DFT results

According to r2SCAN meta-GGA, tetragonal WRu3 [I4/mmm] has a lattice constant a of 3.828 Å, a c of 7.701 Å, a crystal density of 14.33 g/cc, a mean nearest-neighbor separation of 2.707 Å and a closest atom–atom distance of 2.707 Å.
At the r2SCAN meta-GGA level, a bismuth-for-zinc substitution (BiZn) (site 1 of 3) in tetragonal MgCdZn6S8 [P-42m] (1-in-12 replacement) shows a lattice constant a of 5.521 Å, a c of 11.22 Å, an average nearest-neighbor distance at the 4-coordinate dopant site of 2.773 Å and a relative change in mean atomic volume of 3.705 %.
According to HSE06 hybrid DFT, a phosphorus-for-selenium substitution (PSe) in orthorhombic Fr2PdSe2 [Immm] (1-in-14 replacement) has a lattice constant a of 3.897 Å, a lattice constant b of 7.972 Å, a c of 10.97 Å, an average nearest-neighbor distance at the 2-coordinate dopant site of 2.326 Å and a relative change in mean atomic volume of -0.101 %.
According to r2SCAN meta-GGA, a bromine-for-selenium substitution (BrSe) in tetragonal CuIn2AsSe2 [I-4m2] (1-in-10 replacement) has a lattice constant a of 4.256 Å, a c of 17.58 Å, an average nearest-neighbor distance at the 4-coordinate dopant site of 2.911 Å and a relative change in mean atomic volume of 2.485 %.
At the r2SCAN+D3(BJ) level, monoclinic Hf3TiS2Se6 [C2/m] shows a lattice constant a of 13.81 Å, a lattice constant b of 3.673 Å and a c of 12.72 Å.
According to r2SCAN meta-GGA, a phosphorus-for-oxygen substitution (PO) (6-fold site) in tetragonal Ca6TaO8 [I4/mmm] (1-in-16 replacement) has a lattice constant a of 6.856 Å, a c of 9.714 Å, an average nearest-neighbor distance at the 6-coordinate dopant site of 2.555 Å and a relative change in mean atomic volume of 7.096 %.
At the r2SCAN meta-GGA level, Zn substituting for Ag (site 2 of 2) in Mg4Ag3Ga [P4/mmm] (1 in 12) (remark: doubtful: the k-mesh, or the interpolation on it, may be too coarse) shows a lattice constant a of 3.311 Å and a c of 13.21 Å.
At the r2SCAN+rVV10 level, monoclinic PdGeSe3 [C2/m] shows a lattice constant a of 14.76 Å, a lattice constant b of 3.635 Å and a c of 9.469 Å.
At the r2SCAN+D3(BJ) level, Sn3Pt2S8Se2 [P3m1] shows a lattice constant a of 3.643 Å and a c of 28.51 Å.
According to r2SCAN meta-GGA, hexagonal Zr6FeSb2 [P-62m] has a lattice constant a of 7.816 Å and a c of 3.614 Å. As measured, it has a = 7.756, c = 3.658 Å (polycrystal, powder X-ray diffraction).
According to HSE06 hybrid DFT, monoclinic ordered Ge0.75Si0.25 [P21/m] has a lattice constant a of 6.530 Å, a lattice constant b of 3.957 Å, a c of 6.852 Å, a crystal density of 4.613 g/cc, a mean nearest-neighbor separation of 2.415 Å and a β (conventional cell) of 90.02 deg.
According to HSE06 hybrid DFT, rhombohedral LuWN3 [R3c] has a lattice constant a of 5.471 Å, a c of 13.96 Å, a crystal density of 11.03 g/cc, a mean nearest-neighbor separation of 1.953 Å and an average distance from W to its 3 nearest neighbors of 1.865 Å.
At the r2SCAN meta-GGA level, monoclinic Y3Pt2Ni [P21/m] shows a lattice constant a of 5.547 Å, a lattice constant b of 4.350 Å, a c of 10.79 Å, a crystal density of 9.204 g/cc, a mean nearest-neighbor separation of 2.822 Å and a β (conventional cell) of 97.41 deg.
According to r2SCAN+rVV10, TaCo2Te3 [P21/m] has a lattice constant a of 7.585 Å, a lattice constant b of 3.744 Å, a c of 10.26 Å, a crystal density of 8.209 g/cc, a mean nearest-neighbor separation of 2.562 Å and a β (conventional cell) of 108.8 deg.
At the DFT (PBEsol) level, a palladium-for-cobalt substitution (PdCo) in tetragonal ErCoIn5 [P4/mmm] (1-in-4 replacement) shows a lattice constant a of 4.536 Å, a c of 7.388 Å, an average nearest-neighbor distance at the 8-coordinate dopant site of 2.756 Å and a relative change in mean atomic volume of 1.570 %.
According to HSE06 hybrid DFT, škáchaite (CaCoC2O6) has a lattice constant a of 4.825 Å and a c of 16.08 Å.
According to r2SCAN meta-GGA, a hafnium-for-zinc substitution (HfZn) (site 2 of 8) in trigonal ZnS [P3m1] (1-in-24 replacement) has a lattice constant a of 3.828 Å, a c of 25.02 Å, an average nearest-neighbor distance at the 4-coordinate dopant site of 2.483 Å and a relative change in mean atomic volume of 1.345 %.
At the r2SCAN meta-GGA level, Al substituting for Ga in Rh2Ga2Ge [P-3m1] (1 in 12) shows a lattice constant a of 4.145 Å, a c of 5.201 Å, an average nearest-neighbor distance at the 11-coordinate dopant site of 2.762 Å and a relative change in mean atomic volume of -0.144 %.
According to r2SCAN meta-GGA, monoclinic HfWO5 [C2/m] has a lattice constant a of 7.713 Å, a lattice constant b of 7.797 Å and a c of 6.844 Å.
At the r2SCAN meta-GGA level, Hf substituting for Ti in Ti3Nb2Ge3 [P63/mcm] (1 in 12) shows a lattice constant a of 7.642 Å, a c of 5.311 Å, an average nearest-neighbor distance at the 5-coordinate dopant site of 2.789 Å and a relative change in mean atomic volume of 0.663 %.
According to HSE06 hybrid DFT, Pd substituting for Al in ZnAl2O4 spinel [Fd-3m] (1 in 8) has a lattice constant a of 8.152 Å, an average nearest-neighbor distance at the 6-coordinate dopant site of 2.074 Å and a relative change in mean atomic volume of 2.657 %.
At the HSE06 hybrid DFT level, Cs2ZrCl6 [Fm-3m] shows a lattice constant a of 10.66 Å, a crystal density of 3.120 g/cc, a mean nearest-neighbor separation of 2.759 Å and a closest atom–atom distance of 2.469 Å. Measurements on it find a = 10.43 Å (K2PtCl6 type (J1_1)) and a density of 3.33 g/cm³ (cubic).
According to DFT (PBEsol), a gadolinium-for-titanium substitution (GdTi) in tetragonal SrTiO3 (1-in-8 replacement) has a lattice constant a of 5.538 Å, a c of 7.964 Å, an average nearest-neighbor distance at the 6-coordinate dopant site of 2.151 Å and a relative change in mean atomic volume of 3.888 %.
At the r2SCAN meta-GGA level, tetragonal CaNiSiGe2 [I4mm] shows a lattice constant a of 4.227 Å, a c of 9.716 Å, a crystal density of 5.206 g/cc, a mean nearest-neighbor separation of 2.458 Å and a closest atom–atom distance of 2.218 Å.